DFT results

DFT-LDA run on olivine lithium iron phosphate finished: largest local magnetic moment (spin contribution) = 3.546 Bohr magnetons; vs lab value: ordered moment = 4.09 μB (olivine, orthorhombic, for Fe, quoted from earlier work)
PET-OMat-S (machine-learned potential) run on copper gallium telluride (space group No. 123) finished: average volume per atom = 23.1 Å³ per atom
PBE+D3(BJ) run on ordered WSe₁.₇₅S₀.₂₅ (space group No. 8) finished: harmonic average of the effective mass of holes over crystal directions = 0.819 m0
PET-OMAD-S (machine-learned potential) run on In3SbAs2 (space group P3m1) finished: softest optical mode frequency at q = 0 (negative if unstable) = 31.64 cm⁻¹
DFT (PBE) run on ordered Ga₀.₅Al₀.₅As (space group No. 8), R3m-ordered finished: total-energy difference E − E(ordered P1) = -0.642 meV atom⁻¹
PET-OMAD-S (machine-learned potential) run on GST (space group No. 8), (100) biaxial strain, ε = +2.4% finished: average volume per atom = 31.0 Å³ per atom
DFT (PBE) run on calcium magnesium silicide (space group No. 62), ε_[001] = +2.4%, uniaxial finished: softest optical mode frequency at q = 0 (negative if unstable) = 120.6 cm⁻¹
DFT (PBEsol) run on K2BiSbF12 (space group Cmmm) (remark: doubtful) finished: b-axis lattice constant = 7.629 angstrom, minimum distance from K to its nearest neighbors = 2.614 angstrom, largest K–ligand distance in the first coordination shell = 2.632 angstrom
PET-OMat-S (machine-learned potential) run on NbTi₃Si₄ (space group No. 47) finished: VRH shear modulus G = 54.84 GPa, isotropic Young's modulus in the Voigt–Reuss–Hill (VRH) scheme = 145.3 GPa
DFT (PBE) run on rhombohedral lanthanum ferrite (space group No. 167), (0001) biaxial strain, ε = -1.5% finished: harmonic average of the effective mass of holes over crystal directions = 0.577 m0, largest local magnetic moment (spin contribution) = 3.701 Bohr magnetons, energy difference ΔE with respect to the unstrained lattice = 6.009 meV atom⁻¹, mean in-plane stress (negative in compression) = -5.043 GPa; vs lab value: unstrained LaFeO3 (Pnma): ordered moment = 4.4 μB (for Fe, 110 K, neutron powder diffraction)
r2SCAN meta-GGA run on L12 FeNi₃ finished: electronic density of states at the Fermi level N(EF) = 0.626 states/eV per atom, avg. Fermi velocity vF = 3.904 10⁵ m/s, near-EF spin polarization = -56.15 %, largest local magnetic moment (spin contribution) = 3.189 Bohr magnetons; vs lab value: ordered moment = 2.97 μB (for Fe, neutron diffraction)
DFT (PBEsol) run on Ta₂Nb₂V₃N₇ (space group No. 12), (001) biaxial strain, ε = +1.2% finished: average DOS within approximately ±0.4 eV of the Fermi level = 0.593 states/eV per atom, energy difference ΔE with respect to the unstrained lattice = 3.258 meV atom⁻¹, mean in-plane stress (negative in compression) = 4.332 GPa
DFT (PBEsol) run on HfZrNb₂N₄ (space group No. 10), at the lattice parameters of HfTiNb₂N₄ finished: average DOS within approximately ±0.2 eV of the Fermi level = 0.328 states/eV per atom
DFT-LDA run on monoclinic Li2ZrO3 (space group C2/c) finished: effective mass of electrons = 0.68 m0
PET-OMat-S (machine-learned potential) run on TaTiSi₂ (space group No. 65) finished: average volume per atom = 15.4 Å³ per atom
DFT (PBEsol) run on rock-salt sodium fluoride, (001) biaxial strain, ε = +1% finished: calculated minimum direct energy gap = 6.298 eV; vs lab value: unstrained NaF (Fm-3m): band gap = 11.5 eV (approximate value)